DFT results

crystal & space group & case & method & result & expt. \\
\hline
As3Ga3N4Sb2 & P3m1 & at 2 GPa & LDA & calculated VBM–CBM gap 0.00 eV & - \\
Ag3Cu3Sn2 & Pm & biaxially strained by +1.5% in the (001) plane & PET-OMAD-S (machine-learned potential) & average volume per atom 16.2 Å³ per atom & - \\
HgBa2CuO4 & P4/mmm & - & LDA & lowest Γ-point phonon frequency excluding acoustic modes (imaginary reported as negative) 62.11 cm^-1 & - \\
Zn2PCl & - & sheet & PBE0@PBE & calculated minimum vertical band gap 1.835 eV & - \\
GeO2 (germania) & P6422 & - & PBE & calculated VBM–CBM gap 2.83 eV & GeO2 (rutile, P42/mnm): band gap 4.68 eV (10 K, optical absorption) \\
ZrTiO4 & Pc & -1.2% biaxial strain in the (010) plane & LDA & average volume per atom 10.5 Å³ per atom & - \\
ordered HfS0.5Se1.5 & - & ultrathin sheet & PBE & ionisation energy 5.69 eV & - \\
Al2AsSb & R3m & - & r2SCAN & effective mass of electrons 0.13 mₑ & - \\